At the PET-OMat-S+D3(BJ) (machine-learned potential) level, trigonal W₄S₃Se₅ (space group P3m1) shows a volume of 19.0 Å³/atom.
According to PBEsol, monoclinic K₅SnAs₃ (space group P2₁/c) (+1% (001) biaxial strain) has a volume of 32.4 Å³/atom. In experiments on unstrained K5SnAs3 (P21/c), the volume is 32.29 Å³/atom (293 K, diffraction).
At the PBEsol level, rhombohedral Al₄NP₂As (space group R3m) shows a volume of 18.3 Å³/atom.
At the Tersoff (force field) level, cubic Ge (space group Ia-3) (+3% (110) biaxial strain) shows a volume of 21.8 Å³/atom. As measured, unstrained Ge (Fd-3m) has a volume of 22.64 Å³/atom (298 K, diffraction).
At the PBE+D3(BJ) level, trigonal In₂Ga₂SSe₃ (space group P3m1) shows a volume of 26.0 Å³/atom.
According to rigid-ion Morse (force field), orthorhombic TiSiO₄ (space group Cmmm) has a volume of 9.4 Å³/atom.
At the PBE+D3(BJ) level, 2H-PbI₂ (-1.5% (0001) biaxial strain) shows a volume of 41.2 Å³/atom. Experimentally, unstrained PbI2 (P-3m1) has a volume of 41.79 Å³/atom (diffraction).
At the MACE-MPA-0 (machine-learned potential) level, rhombohedral LiPrTl₂ (space group R-3m) (-2.4% (10-10) biaxial strain) shows a volume of 26.0 Å³/atom.